Computed values

When Sr3Fe2CuO8 (Pmmm) is calculated with r²SCAN-L, the near-Fermi-level density of states (DOS, window half-width ≈ 0.4 eV) is 0.249 states/eV per atom, the DOS spin polarization near EF is -34.82 % and the largest atomic spin magnetic moment is 3.015 Bohr magnetons. When Ni4AgPdSn8 (C2/m) is calculated with PBEsol, the near-Fermi-level density of states (DOS, window half-width ≈ 0.4 eV) is 0.365 states/eV per atom. When Zr3Ta4C7 (R3m) is calculated with LAK, the near-Fermi-level density of states (DOS, window half-width ≈ 0.4 eV) is 0.252 states/eV per atom. When TaPt3Se8 (C2/m) is calculated with HSE06+D3(BJ), the near-Fermi-level density of states (DOS, window half-width ≈ 0.4 eV) is 0.228 states/eV per atom. When La12PdAuIn4 (P-62m) is calculated with r²SCAN+SOC, the near-Fermi-level density of states (DOS, window half-width ≈ 0.4 eV) is 1.169 states/eV per atom. We ran r2SCAN on Ag5Te2Se (C2/c) ((001) plane strained biaxially by +1.2%) (remark: doubtful: the average over energy may be far from the value at the Fermi level itself, and can even change the other way) and found that its near-Fermi-level density of states (DOS, window half-width ≈ 0.4 eV) is 0.386 states/eV per atom. We ran PBEsol on Y3Pd2Mg7 (R-3m) and found that its near-Fermi-level density of states (DOS, window half-width ≈ 0.4 eV) is 0.881 states/eV per atom. When WMo2O8 (P-3m1) ((001) plane strained biaxially by +2%) is calculated with r²SCAN+rVV10, the near-Fermi-level density of states (DOS, window half-width ≈ 0.4 eV) is 0.294 states/eV per atom, the energy relative to the unstrained structure is 5.407 meV/atom and the average in-plane normal stress (+ tensile, − compressive) is 2.648 GPa. When Mn3Al5 (Cmmm) is calculated with AM05, the near-Fermi-level density of states (DOS, window half-width ≈ 0.4 eV) is 0.560 states/eV per atom and the largest atomic spin magnetic moment is 2.386 Bohr magnetons. We ran PBEsol on Mn2AlB2 MAB phase (Cmmm) (spins parallel) and found that its near-Fermi-level density of states (DOS, window half-width ≈ 0.4 eV) is 0.596 states/eV per atom, its DOS spin polarization near EF is 13.03 % and its largest atomic spin magnetic moment is 0.308 Bohr magnetons. Measurements on Mn2AlB2 (Cmmm) find an ordered moment of 0.71 μB (for Mn, 1.6 K, neutron powder diffraction). When GePbC2 (P3m1) is calculated with LDA, the near-Fermi-level density of states (DOS, window half-width ≈ 0.4 eV) is 0.114 states/eV per atom. When Sn2Ta2S5Se3 (P3m1) (at 3 GPa) is calculated with HSE06+D3(BJ), the near-Fermi-level density of states (DOS, window half-width ≈ 0.4 eV) is 0.234 states/eV per atom. When Co2B (I4/mcm) is calculated with HSE06, the near-Fermi-level density of states (DOS, window half-width ≈ 0.4 eV) is 0.230 states/eV per atom, the DOS spin polarization near EF is -27.14 %, the isotropic shear modulus μ (Hill approximation) is 127.6 GPa, the VRH Young's modulus is 329.6 GPa, the C11 is 463.6 GPa and the C12 is 161.3 GPa. We ran HSE06 on Hf3Co2Pt2Si5 (Pmm2) and found that its near-Fermi-level density of states (DOS, window half-width ≈ 0.4 eV) is 0.326 states/eV per atom. We ran r2SCAN on LaMoO4 (I41/amd) (at the lattice parameters of GdMoO4) and found that its near-Fermi-level density of states (DOS, window half-width ≈ 0.4 eV) is 0.252 states/eV per atom, its DOS spin polarization near EF is 95.05 % and its largest atomic spin magnetic moment is 0.735 Bohr magnetons. When W4ReMo3Sn4 (Amm2) ((100) plane strained biaxially by +1.5%) is calculated with r2SCAN, the near-Fermi-level density of states (DOS, window half-width ≈ 0.4 eV) is 0.406 states/eV per atom, the energy relative to the unstrained structure is 8.588 meV/atom and the average in-plane normal stress (+ tensile, − compressive) is 4.563 GPa. When magnetite (iron(II,III) oxide) (+2% axial strain in the [110] direction) is calculated with r2SCAN, the near-Fermi-level density of states (DOS, window half-width ≈ 0.4 eV) is 0.407 states/eV per atom, the DOS spin polarization near EF is -68.50 %, the largest atomic spin magnetic moment is 3.829 Bohr magnetons, the energy relative to the unstrained structure is -1.271 meV/atom and the applied uniaxial stress (σ > 0 for tension) is 2.218 GPa. As measured, unstrained Fe3O4 (Fd-3m) has an ordered moment of 4 μB (powder, for Fe, 298 K, A (tetrahedral) site, room temperature uncertain). We ran r2SCAN on PdCrO4 (Cmmm) (spins up-up-down) and found that its near-Fermi-level density of states (DOS, window half-width ≈ 0.4 eV) is 0.288 states/eV per atom, its DOS spin polarization near EF is 36.75 % and its largest atomic spin magnetic moment is 1.995 Bohr magnetons. When Ta3WAs4 (P-1) is calculated with BLYP, the near-Fermi-level density of states (DOS, window half-width ≈ 0.4 eV) is 0.413 states/eV per atom. When AgZnTe2 (Aem2) is calculated with PBEsol, the near-Fermi-level density of states (DOS, window half-width ≈ 0.4 eV) is 0.565 states/eV per atom and the relative energy vs. I-42d ordering is -1.164 meV/atom. We ran r²SCAN+D3(BJ)-ATM on GeSi4C2 (R3m) and found that its near-Fermi-level density of states (DOS, window half-width ≈ 0.4 eV) is 0.157 states/eV per atom. We ran r2SCAN on Nb6MoMn (Pmmm) and found that its near-Fermi-level density of states (DOS, window half-width ≈ 0.4 eV) is 0.852 states/eV per atom and its relative energy vs. I4/mmm ordering is -4.705 meV/atom. We ran PBEsol on Sn6S5 (C2/m) (-0.8% axial strain in the [001] direction) and found that its near-Fermi-level density of states (DOS, window half-width ≈ 0.4 eV) is 0.294 states/eV per atom, its energy relative to the unstrained structure is 0.159 meV/atom and its applied uniaxial stress (σ > 0 for tension) is -0.266 GPa. When Ni2PSb2Cl (P21) is calculated with r2SCAN, the near-Fermi-level density of states (DOS, window half-width ≈ 0.4 eV) is 0.353 states/eV per atom.